Computed values

According to vdW-DF-C09, trigonal Cd2Pb2SSe3 (P3m1, no. 156) has a ΔEf of -0.5 eV atom⁻¹.
According to PET-MAD-S 1.6 (machine-learned potential), monoclinic BaAgNiAl5 (C2/m, no. 12) (ε_[010] = -1.5%, uniaxial) has a volume per atom of 19 Å³ per atom.
According to PBE0, fluorite-type silicon dioxide (Fm-3m, no. 225) has a theoretical band-gap energy of 4.4 eV. Experiment gives SiO2 (phase not stated) a band gap of 9.0 eV (indirect).
At the GGA-PBEsol level, orthorhombic Li3La3Pd2PtSi3 (Imm2, no. 44) shows an electron effective mass of 0.42 m_e.
According to GGA-PBEsol, MnBiO4 (I41/amd) (spins up-down-up-down) has an average nearest-neighbor distance of 1.815 Å.
According to r2SCAN+D3(BJ), orthorhombic C6H2Br2N2O (P212121, no. 19) (external pressure of 2 GPa) has an a-axis lattice constant of 3.829 Å, a b-axis lattice constant of 6.369 Å, a lattice parameter c of 26.58 Å, a density of 2.847 g/cm³, an average nearest-neighbor distance of 1.339 Å and a d_min(N–first shell) of 1.316 Å. When C6H2Br2N2O (P212121) is measured, a = 4.098, b = 6.553, c = 26.857 Å (200 K, diffraction, on the paper's own axes).
At the MACE-MPA-0 (machine-learned potential) level, orthorhombic Ba3SrAu2O (Cmme, no. 67) shows a volume per atom of 33 Å³ per atom.
According to MACE-MPA-0 (machine-learned potential), trigonal Co9CuSn2 (P-3m1, no. 164) has a C44 of 35.64 GPa, a Poisson's ratio νH in the Hill approximation of 0.419, a polycrystalline P-wave velocity of 4.911 km s⁻¹, a polycrystalline transverse sound velocity of 1.835 km s⁻¹ and a ΘD (elastic) of 267.5 K.
At the SevenNet-l3i5 (machine-learned potential) level, rhombohedral zinc tin trioxide (R32, no. 155) shows a bulk modulus of 151 GPa.
According to r2SCAN-L, monoclinic SrW2O6 (C2/m, no. 12) has a volume per atom of 14 Å³ per atom.
At the HSE level, orthorhombic RhAsS (Pmn21, no. 31) (in the CoAsS lattice) shows an E_onset (α = 10 μm⁻¹) of 2.161 eV, a reflectance at 589 nm of 40.67 %, a n(589 nm) of 4.481, a 589 nm extinction coefficient of 0.410, a n(193 nm) of 2.269 and a 193 nm extinction coefficient of 2.533.
According to HSE06+D3, monoclinic SrBi2O4 (C2/m, no. 12) ((100) in-plane biaxial strain of -1%) has a theoretical Eg (direct) of 4.035 eV, a strain energy per atom of 1.383 meV/atom and an average of the two in-plane principal stresses (tension taken as positive) of -0.863 GPa.
At the PET-MAD-S 1.6 (machine-learned potential) level, Pd7Au (Fm-3m) shows a ΔEf of 0.0 eV atom⁻¹.
According to GGA-PBEsol, orthorhombic VCu2 (Immm, no. 71) has a ΔEf of 0.1 eV atom⁻¹.
At the HSE level, rhombohedral SnSiO3 (R3m, no. 160) shows an electron effective mass of 0.32 m_e.
According to GGA-PBEsol, rhombohedral Nb2Zr2CN3 (R-3m, no. 166) has a density of electronic states g(E) within roughly 0.2 eV on either side of the Fermi level of 0.350 states/eV per atom.
According to r²SCAN, KRuO3 (Pm-3m) has a density of 5.396 g/cm³, an average nearest-neighbor distance of 2.095 Å, an a-axis lattice constant of 3.869 Å and a mean distance d_avg of the 6 nearest atoms from the Ru site of 1.934 Å.
At the GGA-PBEsol level, TaCoSi (F-43m) (on the lattice of WCoSi) shows a maximum atom-resolved spin moment of 0.000 μ_B.
At the PET-OMat-S (machine-learned potential) level, VAu5As (P4/mmm) (remark: not the ground state) shows a ΔEf of 0.1 eV atom⁻¹.
According to r²SCAN, Sb9Se4S2 (P-1) has a density of electronic states g(E) within roughly 0.4 eV on either side of the Fermi level of 0.302 states/eV per atom.
According to r2SCAN+SOC, tetragonal ErMoO4 (I41/amd, no. 141) (remark: doubtful) has a total magnetic moment per atom of 0.3 μB per atom.
At the GGA-PBEsol level, AlRhCu2Ni2 (Imm2) (remark: without LO-TO splitting) shows a highest optical phonon frequency at Γ of 434 cm-1.
According to GAM, tetragonal SrGeS2 (P4/mmm, no. 123) has a bulk modulus of 49 GPa.
At the HSEsol level, orthorhombic TaNbZr2Ti4As4 (Amm2, no. 38) shows a density of electronic states g(E) within roughly 0.4 eV on either side of the Fermi level of 0.461 states/eV per atom.
According to GGA-PBEsol, TiHf2TaO8 (C222) (remark: not the ground state) has a density of electronic states g(E) within roughly 0.4 eV on either side of the Fermi level of 0.391 states/eV per atom, a spin polarisation in the vicinity of the Fermi level of 50.30 % and a maximum atom-resolved spin moment of 0.418 μ_B.
According to r2SCAN+D3(BJ), Sn2ZrS4Se2 (C2/m) (remark: doubtful) has an electron effective mass of 0.98 m_e.
At the r²SCAN level, tetragonal Rb2MgMnF6 (P4/mmm, no. 123) ((001) in-plane biaxial strain of +1%) (remark: not the ground state) shows a volume per atom of 14 Å³ per atom.
According to PET-MAD-S 1.6 (machine-learned potential), tetragonal La2IrIn8 (P4/mmm, no. 123) (ε_[110] = -1%, uniaxial) has a volume per atom of 25 Å³ per atom. Experimentally, unstrained La2IrIn8 (P4/mmm) has a volume of 24.79 Å³/atom (293 K, diffraction).
According to r²SCAN, tetragonal Fe6CoNi3 (P4mm, no. 99) has a theoretical band-gap energy of 0.0 eV.
At the HISS level, monoclinic Ba3HfZr2P6 (C2/m, no. 12) shows a theoretical band-gap energy of 0.0 eV.
At the GGA-PBEsol level, monoclinic Sr2SiCN4 (C2/m, no. 12) ((001) in-plane biaxial strain of -1.6%) (remark: without LO-TO splitting) shows a highest optical phonon frequency at Γ of 2017 cm-1.
At the GGA-PBEsol level, orthorhombic MnFe2CoNi (Fmm2, no. 42) (ε_[010] = +2%, uniaxial) shows a total magnetic moment per atom of 1.5 μB per atom.